First-principles data

Compound & Space group & System & Theory & Result & experimental value \\
\hline
rhombohedral zinc silicon nitride & R3m & at 15 GPa & r2SCAN+D3(BJ) & lattice constant a 2.976 Å; lattice constant c 15.19 Å; density 5.197 g/cm³; mean distance to the nearest neighbour 1.741 Å; shortest distance from N to its first shell of neighbours 1.620 Å; longest distance from N to its first shell of neighbours 2.015 Å & - \\
WOCl4 & I4 & -0.5% biaxial strain in the (001) plane & r2SCAN+rVV10 & lattice constant a 8.386 Å; lattice constant c 3.905 Å; density 4.131 g/cm³; mean distance to the nearest neighbour 2.105 Å; shortest distance from Cl to its first shell of neighbours 2.291 Å; longest distance from Cl to its first shell of neighbours 2.291 Å & unstrained WOCl4 (tetragonal, I4): a = 8.463, c = 3.989 Å (X-ray powder diffraction), density = 3.95 g/cm³ \\
monoclinic Ba$_2$CaNbO$_6$ & C2/m & - & DFT-r2SCAN & lattice constant a 10.40 Å; lattice constant b 5.996 Å; lattice constant c 6.041 Å; density 5.443 g/cm³; mean distance to the nearest neighbour 2.170 Å; β of the conventional cell 125.4 ° & - \\
tetragonal AlInN$_4$Sc$_2$ & P4mm & +2.25% biaxial strain in the (001) plane & DFT-HSE06 & lattice constant a 3.233 Å; lattice constant c 8.668 Å; density 5.273 g/cm³; mean distance to the nearest neighbour 2.099 Å; shortest distance from In to its first shell of neighbours 2.144 Å; longest distance from In to its first shell of neighbours 2.289 Å & - \\
monoclinic As$_3$Be$_2$PSi$_2$ & C2 & - & DFT-HSE06 & lattice constant a 11.75 Å; lattice constant b 5.273 Å; lattice constant c 5.267 Å; density 3.752 g/cm³; mean distance to the nearest neighbour 2.227 Å; β of the conventional cell 116.5 ° & - \\
monoclinic Al$_3$InN$_3$P & Pm & - & DFT-r2SCAN & lattice constant a 5.582 Å; lattice constant b 3.364 Å; lattice constant c 5.840 Å; density 4.070 g/cm³; mean distance to the nearest neighbour 1.968 Å; β of the conventional cell 90.01 ° & - \\
monoclinic H$_2$IK & P2$_1$/m & - & r2SCAN+D3(BJ) & lattice constant a 4.866 Å; lattice constant b 4.989 Å & - \\
rhombohedral Mo$_3$Ni$_2$V$_3$ & R32 & - & DFT-r2SCAN & lattice constant a 6.720 Å; lattice constant c 8.258 Å; density 8.608 g/cm³; mean distance to the nearest neighbour 2.434 Å & - \\
CdZn3SeTe3 & Amm2 & +0.5% biaxial strain in the (010) plane & DFT-r2SCAN & lattice constant a 4.353 Å; lattice constant b 8.598 Å; lattice constant c 12.31 Å; density 5.553 g/cm³; mean distance to the nearest neighbour 2.583 Å; shortest distance from Cd to its first shell of neighbours 2.670 Å & - \\
orthorhombic AsPRh$_3$ & I2$_1$2$_1$2$_1$ & +1.6% biaxial strain in the (100) plane & DFT-r2SCAN & lattice constant a 4.734 Å; lattice constant b 4.899 Å; lattice constant c 12.80 Å; density 9.276 g/cm³; mean distance to the nearest neighbour 2.375 Å; shortest distance from P to its first shell of neighbours 2.327 Å & - \\
trigonal AlAs$_3$In$_5$Sb$_3$ & P3m1 & - & DFT-r2SCAN & lattice constant a 4.435 Å; lattice constant c 21.73 Å; density 5.345 g/cm³; mean distance to the nearest neighbour 2.650 Å & - \\
ReB2-type ruthenium diboride & - & - & DFT-r2SCAN & lattice constant a 2.912 Å; lattice constant c 7.246 Å; density 7.660 g/cm³; mean distance to the nearest neighbour 1.962 Å; shortest distance from Ru to its first shell of neighbours 2.194 Å; longest distance from Ru to its first shell of neighbours 2.206 Å & RuB2 (Pmmn): density = 7.567 g/cm³ (X-ray) \\
monoclinic molybdenum diarsenide & C2/m & - & DFT-r2SCAN & lattice constant a 9.071 Å; lattice constant b 3.326 Å; lattice constant c 7.740 Å; density 8.023 g/cm³; mean distance to the nearest neighbour 2.544 Å; β of the conventional cell 119.4 ° & a = 9.064, c = 7.718 Å (monoclinic, single crystal, X-ray diffraction, on the paper's own axes) \\
monoclinic Cd$_2$HgMg$_2$SeTe$_4$ & Cm & - & DFT-HSE06 & lattice constant a 23.67 Å; lattice constant b 4.563 Å; lattice constant c 6.407 Å; density 5.298 g/cm³; mean distance to the nearest neighbour 2.733 Å; β of the conventional cell 105.6 ° & - \\
rhombohedral ordered Ga$_{0.375}$Al$_{0.625}$P & R3m & - & DFT-r2SCAN & lattice constant a 3.868 Å; lattice constant c 75.78 Å; density 3.003 g/cm³; mean distance to the nearest neighbour 2.367 Å & - \\
tetragonal Bi$_2$Mn$_2$Sr & I4/mmm & at 0.5 GPa & DFT-r2SCAN & lattice constant a 4.391 Å; lattice constant c 14.54 Å; density 7.290 g/cm³; mean distance to the nearest neighbour 2.983 Å & - \\
MgZnO2 & C2/m & at 5 GPa & DFT-r2SCAN & lattice constant a 9.859 Å; lattice constant b 2.972 Å; lattice constant c 5.139 Å; density 5.451 g/cm³; mean distance to the nearest neighbour 2.089 Å; shortest distance from Zn to its first shell of neighbours 2.109 Å & - \\
rhombohedral Cd$_5$Mg$_2$S$_7$ & R3m & - & DFT-HSE06 & lattice constant a 4.119 Å; lattice constant c 70.55 Å; density 4.013 g/cm³; mean distance to the nearest neighbour 2.505 Å & - \\
monoclinic AlAs$_3$GaIn$_2$P & Cm & - & DFT-HSE06 & lattice constant a 8.229 Å; lattice constant b 8.254 Å; lattice constant c 7.159 Å; density 4.857 g/cm³; mean distance to the nearest neighbour 2.468 Å; β of the conventional cell 125.1 ° & - \\
tetragonal Ir$_3$Zn & I4/mmm & - & DFT-r2SCAN & lattice constant a 3.839 Å; lattice constant c 7.585 Å; density 19.07 g/cm³; mean distance to the nearest neighbour 2.698 Å & - \\
orthorhombic GePdSiTi & Pmn2$_1$ & - & DFT-PBEsol & lattice constant a 3.497 Å; lattice constant b 5.586 Å; lattice constant c 6.413 Å; density 6.759 g/cm³; mean distance to the nearest neighbour 2.563 Å & - \\
LaBi2O4I & P4/mmm & - & DFT-r2SCAN & lattice constant a 4.011 Å; lattice constant c 9.775 Å; density 7.895 g/cm³; mean distance to the nearest neighbour 2.471 Å & a = 4.001, c = 9.656 Å (diffraction) \\
monoclinic strontium dialuminate & C2/c & +1% uniaxial strain along [010] & DFT-r2SCAN & lattice constant a 13.02 Å; lattice constant b 9.120 Å; lattice constant c 5.538 Å; density 3.235 g/cm³; mean distance to the nearest neighbour 1.812 Å; shortest distance from Al to its first shell of neighbours 1.728 Å & SrAl4O7 (C2/c): a = 13.039, b = 9.011, c = 5.536 Å (crystal structure refinement, on the paper's own axes); SrAl4O7 (β, orthorhombic, Cmme): density = 4.84 g/cm³ (single crystal, X-ray density, phase prepared at high pressure) \\
CuPt4 & I4/m & -0.8% biaxial strain in the (001) plane & DFT-r2SCAN & lattice constant a 6.083 Å; lattice constant c 3.937 Å; density 19.24 g/cm³; mean distance to the nearest neighbour 2.689 Å; shortest distance from Cu to its first shell of neighbours 2.689 Å; longest distance from Cu to its first shell of neighbours 2.759 Å & - \\
monoclinic Ba$_2$O$_9$V$_3$ & P2$_1$ & +2.25% uniaxial strain along [001] & DFT-r2SCAN & lattice constant a 8.411 Å; lattice constant b 5.826 Å; lattice constant c 9.563 Å; density 4.483 g/cm³; mean distance to the nearest neighbour 1.838 Å; shortest distance from V to its first shell of neighbours 1.652 Å & Ba2O9V3 (P21): a = 8.117, b = 5.97, c = 9.29 Å (single crystal, single-crystal diffraction, on the paper's own axes) \\
monoclinic Ga$_3$In$_3$SSe$_5$ & Cm & +1% biaxial strain in the (001) plane & r2SCAN+D3(BJ) & lattice constant a 16.95 Å; lattice constant b 3.885 Å; lattice constant c 12.05 Å; density 5.007 g/cm³; mean distance to the nearest neighbour 2.491 Å; shortest distance from S to its first shell of neighbours 2.358 Å & - \\
CrVO4-type indium orthovanadate & - & - & DFT-r2SCAN & lattice constant a 5.756 Å; lattice constant b 8.519 Å; lattice constant c 6.661 Å; density 4.672 g/cm³; mean distance to the nearest neighbour 1.781 Å & a = 5.758, b = 8.53, c = 6.587 Å (powder X-ray diffraction, on the paper's own axes); InVO4 (phase not stated): density = 4.61 g/cm³ (crystalline phase) \\
tetragonal AgK$_5$O$_2$Po & P4/mmm & - & DFT-r2SCAN & lattice constant a 5.409 Å; lattice constant c 9.385 Å; density 3.292 g/cm³; mean distance to the nearest neighbour 2.580 Å & - \\
monoclinic CaKO$_4$RbSn & P2/m & - & DFT-r2SCAN & lattice constant a 5.872 Å; lattice constant b 3.345 Å; lattice constant c 6.516 Å; density 4.701 g/cm³; mean distance to the nearest neighbour 2.304 Å; β of the conventional cell 106.5 ° & - \\
tetragonal AgGaMg$_2$S$_4$ & I-42m & - & DFT-r2SCAN & lattice constant a 5.738 Å; lattice constant c 10.74 Å; density 3.328 g/cm³; mean distance to the nearest neighbour 2.360 Å & - \\
rhombohedral BeSTeZn & R3m & - & DFT-r2SCAN & lattice constant a 3.906 Å; lattice constant c 19.40 Å; density 4.549 g/cm³; mean distance to the nearest neighbour 2.343 Å; shortest distance from Te to its first shell of neighbours 2.431 Å; longest distance from Te to its first shell of neighbours 2.536 Å & - \\
trigonal ordered Sc$_{0.5}$Al$_{0.5}$N & P3m1 & at 2.5 GPa & DFT-r2SCAN & lattice constant a 3.311 Å; lattice constant c 5.147 Å; density 3.396 g/cm³; mean distance to the nearest neighbour 1.931 Å; shortest distance from Al to its first shell of neighbours 1.867 Å; longest distance from Al to its first shell of neighbours 1.972 Å & - \\